Computed values

Hf2TaMo3 (No. 35) was studied in PET-OMAD-S (machine-learned potential) (remark: without LO-TO splitting), where its highest-frequency Γ mode without LO–TO splitting equals 229 cm⁻¹.

Within DFT-r2SCAN, ordered Sr0.5Ca0.5WO4 (No. 82) (remark: without LO-TO splitting) is found to have a highest-frequency Γ mode without LO–TO splitting of 932 cm⁻¹.

Within MACE-MPA-0 (machine-learned potential), 3C-silicon carbide (No. 216) (-0.5% isotropic strain within the (111) plane) (remark: without LO-TO splitting) is found to have a highest-frequency Γ mode without LO–TO splitting of 754 cm⁻¹. Measurements on unstrained SiC (3C (zinc blende), F-43m) find a highest zone-centre phonon of 797.5 cm⁻¹ (292 K, FTIR reflectance).

germanium disulfide (GeS2) (No. 33) (fixed SiS2 cell) was studied in DFT-r2SCAN (remark: without LO-TO splitting), where its highest-frequency Γ mode without LO–TO splitting equals 429 cm⁻¹.

Within DFT-r2SCAN, Ga3AlN4 (R3m) (remark: without LO-TO splitting) is found to have a highest-frequency Γ mode without LO–TO splitting of 785 cm⁻¹.

Cd4SnSe2Te3 (No. 160) was studied in DFT-r2SCAN (remark: without LO-TO splitting), where its highest-frequency Γ mode without LO–TO splitting equals 154 cm⁻¹.

In3GaP2As2 (Amm2) (+2.25% shear strain between [100] and [010]) was studied in PET-MAD-S 1.6 (machine-learned potential) (remark: without LO-TO splitting), where its highest-frequency Γ mode without LO–TO splitting equals 320 cm⁻¹.

TeAsBr (No. 156) was studied in HSE06+D3(BJ) (remark: without LO-TO splitting), where its highest-frequency Γ mode without LO–TO splitting equals 251 cm⁻¹.